DFT results

Cu4Au [I4/mmm, tetragonal] by EAM (force field) (remark: doubtful: it relaxed to a cell whose proportions differ from the given one's by over 8%) → single-crystal elastic constant C44 86.38 GPa, Poisson's ratio (Hill) 0.361, polycrystalline longitudinal elastic wave velocity vl 4.531 km/s, transverse wave speed cT in a polycrystalline solid 2.113 km/s, Debye characteristic temperature from elastic data 304.4 K
Bi2LiK2Rb3 [R-3m, rhombohedral] by DFT (PBEsol) → single-crystal elastic constant C44 2.54 GPa, Poisson's ratio (Hill) 0.297
NiRu3Mo2 [P-6m2, hexagonal] by DFT (r2SCAN) (remark: doubtful) → single-crystal elastic constant C44 101.4 GPa, Poisson's ratio (Hill) 0.316, polycrystalline longitudinal elastic wave velocity vl 6.182 km/s, transverse wave speed cT in a polycrystalline solid 3.209 km/s, Debye characteristic temperature from elastic data 445.2 K
YCoRuGe2 [I-4m2] by MACE-MPA-0 (machine-learned potential) → single-crystal elastic constant C44 56.41 GPa, Poisson's ratio (Hill) 0.306, polycrystalline longitudinal elastic wave velocity vl 5.040 km/s, transverse wave speed cT in a polycrystalline solid 2.666 km/s, Debye characteristic temperature from elastic data 344.6 K
NbTaHf [P3m1, trigonal] by PET-OMAD-S (machine-learned potential) → single-crystal elastic constant C44 36.53 GPa, Poisson's ratio (Hill) 0.395, polycrystalline longitudinal elastic wave velocity vl 3.599 km/s, transverse wave speed cT in a polycrystalline solid 1.498 km/s, Debye characteristic temperature from elastic data 190.0 K [experiment: NbTaHf (alloy, Im-3m): Debye temperature = 189 K (calorimetric, relaxation calorimetry)]
RhKRb2Cl6 [P-3m1, trigonal] by PET-OMat-S+D3(BJ) (machine-learned potential) → single-crystal elastic constant C44 4.07 GPa, Poisson's ratio (Hill) 0.235, polycrystalline longitudinal elastic wave velocity vl 2.635 km/s, transverse wave speed cT in a polycrystalline solid 1.551 km/s, Debye characteristic temperature from elastic data 161.3 K
ZnMgGe2P4 [I-4, tetragonal] by DFT (r2SCAN) → single-crystal elastic constant C44 57.30 GPa, highest Gamma-point phonon wavenumber of the calculated cell 407.2 cm-1, Poisson's ratio (Hill) 0.266, polycrystalline longitudinal elastic wave velocity vl 6.181 km/s, transverse wave speed cT in a polycrystalline solid 3.487 km/s, Debye characteristic temperature from elastic data 418.6 K
Pd6FeCr [P4/mmm, tetragonal] by MACE-MPA-0 (machine-learned potential) → single-crystal elastic constant C44 106.7 GPa, highest Gamma-point phonon wavenumber of the calculated cell 204.8 cm-1, Poisson's ratio (Hill) 0.299, polycrystalline longitudinal elastic wave velocity vl 5.048 km/s, transverse wave speed cT in a polycrystalline solid 2.703 km/s, Debye characteristic temperature from elastic data 364.6 K
HgMgO2 [R-3m, rhombohedral] by DFT (PBEsol) → single-crystal elastic constant C44 5.23 GPa, Poisson's ratio (Hill) 0.370
ZnCuOS [P3m1, trigonal] by MACE-MPA-0 (machine-learned potential) → single-crystal elastic constant C44 20.76 GPa, Poisson's ratio (Hill) 0.351, polycrystalline longitudinal elastic wave velocity vl 4.628 km/s, transverse wave speed cT in a polycrystalline solid 2.217 km/s, Debye characteristic temperature from elastic data 299.7 K
AlCuTeS [P-4, tetragonal] by PET-MAD-S 1.6+D3(BJ) (machine-learned potential) → single-crystal elastic constant C44 39.81 GPa, highest Gamma-point phonon wavenumber of the calculated cell 419.9 cm-1, Poisson's ratio (Hill) 0.314, polycrystalline longitudinal elastic wave velocity vl 4.748 km/s, transverse wave speed cT in a polycrystalline solid 2.470 km/s, Debye characteristic temperature from elastic data 293.0 K
Bi6Ca8Sr [R-3, rhombohedral] by PET-OMAD-S (machine-learned potential) → single-crystal elastic constant C44 22.92 GPa, Poisson's ratio (Hill) 0.294, polycrystalline longitudinal elastic wave velocity vl 2.942 km/s, transverse wave speed cT in a polycrystalline solid 1.588 km/s, Debye characteristic temperature from elastic data 161.9 K